{"formula": "quartz (SiO2)", "sg": "P3_221", "xc": "PBE0@PBE", "computed minimum direct band gap [eV]": 8.763, "measured": "SiO2 (P42/mnm): optical gap 8.75 eV (single crystal, 290 K, optical absorption threshold)"}
{"formula": "Cd2SnGeO6", "sg": "R3", "xc": "HSE06@PBE", "computed minimum direct band gap [eV]": 3.253}